Simulation summary

DFT-LDA gives Sn3Si2Ge (space group Imm2) (-1% (001) biaxial strain) (remark: doubtful: the gap is so narrow that the bands may be crossed or inverted) a calculated Eg^dir of 0.065 eV. M05-2X predicts that Na3BiS4 (space group I-43m) has a calculated Eg^dir of 4.472 eV. evGW@r²SCAN predicts that KLaIn2I6 (space group R3) has a calculated Eg^dir of 4.818 eV. GFN1-xTB (tight binding) predicts that rhombohedral WS2 (under 3 GPa pressure) has a calculated Eg^dir of 2.038 eV. Experiment gives WS2 (3R, R3m) at ambient pressure a smallest direct gap of 2.06 eV (77 K, A exciton transition energy, exciton binding not added). hybrid DFT (HSE06) predicts that Mg4STe3 (space group Cm) has a calculated Eg^dir of 2.802 eV. hybrid DFT (HSE06) predicts that wurtzite MgSe (space group P63mc) (+1.5% uniaxial strain along [1-100]) has a calculated Eg^dir of 3.582 eV, a strain-induced change in total energy of 0.905 meV/atom and a uniaxial stress σ (positive in tension) of 0.734 GPa. In experiments on unstrained MgSe (zinc blende, F-43m), the band gap is 4.05 eV (300 K). DFT (r2SCAN) predicts that InGa3Al2As6 (space group Pmm2) has a calculated Eg^dir of 1.002 eV. hybrid DFT (HSE06) gives Ca4Zn4S5Se3 (space group P3m1) a calculated Eg^dir of 2.336 eV. LDA (VWN) predicts that ordered MgS0.5Te0.5 (space group P3m1) (under 1 GPa pressure) has a calculated Eg^dir of 1.394 eV. hybrid DFT (HSE06) predicts that Li2PbGeS4 (space group I-42m) has a calculated Eg^dir of 3.094 eV. DFT (r2SCAN) predicts that cubic BAs (under uniaxial strain of -1.5% in the [001] direction) has a calculated Eg^dir of 3.242 eV. In the lab, unstrained BAs (zinc blende, F-43m) shows a smallest direct gap of 4.12 eV (300 K, spectroscopic ellipsometry). HSEsol predicts that ordered Sc0.75In0.25N (space group P4/mmm) (under uniaxial strain of +0.5% in the [001] direction) has a calculated Eg^dir of 1.302 eV.